Calculated properties

PBEsol predicts that Ca3VO4 in P2/c, #13 has a calculated direct band gap of 1.186 eV.
HSE06 gives Zr3RhSi3Ge2 in P-62m, #189 (at the lattice parameters of Zr3RhGa3Ge2) a density of electronic states g(E) within roughly 0.2 eV on either side of the Fermi level of 0.484 states/eV per atom.
r²SCAN predicts that NbTiMo2 in F-43m, #216 (at the lattice parameters of NbWMo2) has a calculated bandgap energy of 0.00 eV.
HISS gives Ga2AlPSb2 in P3m1, #156 ((10-10) plane strained biaxially by +2%) (remark: doubtful) a calculated bandgap energy of 0.22 eV.
PBEsol gives Si5C3 in I-42m, #121 (ε_[001] = +1.5%, uniaxial) a volume per atom of 12.4 Å3/atom.
HSE06 gives ordered Cd0.5Hg0.25Zn0.25Se0.75S0.25 in Pmm2, #25 ((001) plane strained biaxially by +1.2%) a volume per atom of 26.8 Å3/atom.
r²SCAN gives titanite-type CaGe2O5 in C2/c an average high-frequency dielectric constant of 3.536 and an isotropically averaged refractive index n(λ → ∞) of 1.880.
HSE06 predicts that MoRu3Ge2 in P4/mmm has a volume per atom of 13.6 Å3/atom.
r²SCAN gives CrHfAs2 in P-3m1 a magnetization M of 0.00 μ_B/atom.
r²SCAN predicts that ordered CsCuTe0.75Se0.25 in Cm, #8 (ε_[100] = -3%, uniaxial) has a unit cell dimension a of 11.29 Å, a lattice parameter b of 10.63 Å, a lattice constant c of 8.587 Å, a ρ_calc of 4.257 g cm⁻³, a mean nearest-neighbour (NN) spacing of 2.842 Å and a minimum first-shell distance around Se of 2.270 Å.
r²SCAN predicts that ordered GeS0.2Te0.8 in R3m, #160 (remark: doubtful: two programs disagree under PBEsol) has a calculated bandgap energy of 0.64 eV.
PBEsol gives Pt2Au3 in R-3m, #166 ((0001) plane strained biaxially by +1%) (remark: without LO-TO splitting) an ω_max(Γ) of 170 1/cm.
r²SCAN predicts that MoCu in Pmma (on the lattice of MoPt) has a mean nearest-neighbour (NN) spacing of 2.653 Å and a ⟨d⟩ from the Cu site to its 12 NNs of 2.778 Å.
r²SCAN predicts that chalcopyrite CdGeAs2 has a unit cell dimension a of 5.981 Å, a lattice constant c of 11.30 Å, a ρ_calc of 5.503 g cm⁻³ and a mean nearest-neighbour (NN) spacing of 2.496 Å. In the lab, it shows a = 5.94, c = 11.22 Å and a density of 5.6 g/cm³ (crystalline state).
HISS gives In6PAs4Sb in P3m1, #156 a calculated bandgap energy of 0.36 eV.
r²SCAN predicts that TaW in Fd-3m has a stiffness matrix element C44 of 69.00 GPa, a νH of 0.363, a longitudinal sound velocity vl (polycrystalline) of 4.495 km s⁻¹, a transverse wave speed cT in a polycrystalline solid of 2.084 km s⁻¹ and a Debye temperature ΘD from the average sound velocity of 272.8 K.
r²SCAN predicts that ordered In0.25Ga0.75P0.75Sb0.25 in R3m, #160 has a ΔEf of -0.30 eV per atom.
N12 gives K4PdPtS4 in Cm, #8 a mixing energy relative to K2PdS2 and K2PtS2 in the Cmc21 structure of 0.014 meV per atom.
r²SCAN gives MgCdZnSe3 in Imm2, #44 a volume per atom of 25.9 Å3/atom.
r²SCAN predicts that Sr2PtAl in R3m, #160 (ε_[11-20] = +2%, uniaxial) has a volume per atom of 34.2 Å3/atom.
r²SCAN gives ordered Cd0.75Mg0.25S0.5Se0.5 in P3m1, #156 (remark: without LO-TO splitting) an ω_max(Γ) of 309 1/cm.
HSE06 predicts that In6SbPTe4 in C2/m, #12 has a calculated bandgap energy of 0.00 eV.
PBEsol gives CaC2N2SeS in P-1 (remark: doubtful: it relaxed to a cell whose proportions differ from the given one's by over 8%) a mh* (harmonic average over directions) of 1.565 m₀, a Voigt–Reuss–Hill shear modulus of 16.30 GPa, a Hill-averaged Young's modulus of 41.29 GPa, a frequency of the highest optical mode at Γ in the computed cell of 2031 1/cm, a mixing energy relative to CaC2N2S2 and CaC2N2Se2 in the C2/c structure of 2.607 meV per atom and a νH of 0.266.
PBEsol predicts that BaPtCu in P-6m2, #187 has an electron-phonon resistivity at 300 K of 12.4 uOhm cm.